DFT results

Task: estimate the SG4 result for LaCuAl6 (P4/mmm).
Answer: volume 19 Å³/atom

Task: estimate the PBEsol result for Heusler FeCo2Ge (uniaxial ε_[110] = +2.4%, ε_⊥ = 0).
Answer: frequency of the lowest Γ-point optical mode (negative values denote imaginary frequencies) 187.0 cm-1

Task: estimate the rigid-ion Morse (force field) result for the barium aluminum oxide BaAl2O4 (C2) (-3.6% axial strain in the [001] direction).
Answer: volume 14 Å³/atom
In the lab, unstrained BaAl2O4 (P6322) shows a volume of 14.88 Å³/atom (diffraction).

Task: estimate the r2SCAN result for HfSn3S4Se4 (P3m1).
Answer: computed VBM–CBM gap 0.7 eV

Task: estimate the r²SCAN+SOC result for intermetallic RuCu7 (P4/mmm).
Answer: D(E) averaged from about 0.2 eV below to about 0.2 eV above E_F 0.751 states/eV per atom

Task: estimate the LDA result for ordered AlAs0.6Sb0.4 (I-4m2).
Answer: electron effective mass 0.20 mₑ

Q: What does r2SCAN give for AlGeS2 (R-3m) (constrained to the AlSnS2 lattice) (remark: doubtful: the average over energy may be far from the value at the Fermi level itself, and can even change the other way)?
A: The D(E) averaged from about 0.2 eV below to about 0.2 eV above E_F is 0.334 states/eV per atom.

Task: estimate the vdW-DF-C09 result for the sodium magnesium copper fluoride NaMgCuF6 (P312).
Answer: net magnetic moment μ 0.2 μB per atom

Q: What does r2SCAN give for Ba2CeRuO6 (Fm-3m)?
A: The volume is 15 Å³/atom.

Q: What does PBEsol give for intermetallic VCu2Al (Fm-3m)?
A: The volume is 13 Å³/atom.

Task: estimate the HISS+SOC result for La3CAs (Pm-3m) (constrained to the La3CSb lattice).
Answer: D(E) averaged from about 0.2 eV below to about 0.2 eV above E_F 0.584 states/eV per atom

Q: What does PBEsol give for the strontium magnesium lead sulfide Sr2MgPbS4 (P2/m)?
A: The electron effective mass is 0.34 mₑ.

Q: What does PBEsol give for intermetallic Ta2RhPd (P4/mmm)?
A: The frequency of the lowest Γ-point optical mode (negative values denote imaginary frequencies) is 102.1 cm-1, the phonon contribution to the basal-plane electrical resistivity at 300 K is 18.63 μΩ cm, the phonon-limited electrical resistivity ρ_c at 300 K is 18.37 μΩ cm, the EPC constant λ is 0.623 and the mean free path of electrons at 300 K is 4.555 nm.

Task: estimate the PBEsol result for Hg3S2Te (Imm2) (remark: without LO-TO splitting).
Answer: ω_max(Γ) 267 cm-1

Task: estimate the PBEsol result for the europium nickel silicide EuNi2Si2 (I4/mmm).
Answer: D(E) averaged from about 0.4 eV below to about 0.4 eV above E_F 1.699 states/eV per atom and highest spin magnetic moment among all atomic sites 6.594 Bohr magnetons

Task: estimate the EAM (force field) result for intermetallic W2Ni (I4/mcm).
Answer: frequency of the lowest Γ-point optical mode (negative values denote imaginary frequencies) 136.1 cm-1

Q: What does PBEsol give for NaYAs2O7 (C2) (+2% uniaxial strain along [100]) (remark: without LO-TO splitting)?
A: The ω_max(Γ) is 887 cm-1.

Task: estimate the PBEsol result for intermetallic LaHfNi (P4/nmm).
Answer: compression modulus 84 GPa

Q: What does LAK give for the bismuth gallium oxide BiGaO3 (Cm)?
A: The computed VBM–CBM gap is 2.9 eV.

Task: estimate the r²SCAN0 result for CuAuZnGeSe4 (I-4).
Answer: computed VBM–CBM gap 1.7 eV

Q: What does PBEsol give for CaAs2O6 (P-31m)?
A: The C33 is 145.7 GPa, the C44 is 49.94 GPa, the ν_H is 0.274, the longitudinal sound velocity v_l (polycrystalline) is 6.867 km s⁻¹, the polycrystalline transverse sound velocity is 3.831 km s⁻¹ and the θ_D from the mean sound velocity is 559.7 K.

Task: estimate the BEEF-vdW result for the sodium mercury chloride Na2HgCl4 (Cmmm).
Answer: computed VBM–CBM gap 2.4 eV

Q: What does r²SCAN-L give for intermetallic Hf4IrAu (P4/mmm) (+1% axial strain in the [001] direction)?
A: The D(E) averaged from about 0.2 eV below to about 0.2 eV above E_F is 0.506 states/eV per atom, the total energy per atom referenced to zero strain is 0.614 meV per atom and the σ_uniaxial (tensile > 0) is 1.002 GPa.

Task: estimate the r2SCAN result for La2InTe (P4/mmm).
Answer: in-plane ρ_0 × λ (⊥ c) 22.86 10⁻¹⁶ Ω m² and ρ_0 × λ (∥ c) 19.37 10⁻¹⁶ Ω m²

Task: estimate the r²SCAN+D3(BJ)-ATM result for ordered Mg0.5Zn0.5Ge0.5Si0.5P2 (I-4).
Answer: electron effective mass 0.49 mₑ

Task: estimate the r2SCAN result for Sr5CaAg4Zn2 (C2/m) (at 8 GPa).
Answer: distance from zinc to the furthest atom in its first coordination sphere 3.158 Å and relative change in volume ΔV/V_0 -16.13 %

Task: estimate the r2SCAN result for ferroelectric LiTaO3 (R3c) (+0.8% biaxial strain in the (10-10) plane).
Answer: total energy per atom referenced to zero strain 1.277 meV per atom and mean biaxial stress (tension positive) 2.406 GPa

Q: What does r2SCAN give for the titanium niobium carbide Ti2Nb4C3 (P-3m1)?
A: The volume is 14 Å³/atom.

Task: estimate the PBEsol result for Na2TlBiI3Br3 (P1) (remark: doubtful).
Answer: electron effective mass 0.89 mₑ

Q: What does HSEsol give for Ga3NAs2 (P3m1) (ε_biax = +2.4% in the (10-10) plane)?
A: The computed VBM–CBM gap is 0.0 eV.

Q: What does LDA+U give for Mg3Lu (Fm-3m) (remark: without LO-TO splitting)?
A: The ω_max(Γ) is 248 cm-1.

Q: What does LDA give for intermetallic Ca2CuPt3 (R-3m) (remark: doubtful: it includes the strain energy of another functional's geometry)?
A: The ΔH_f is -0.9 eV/atom.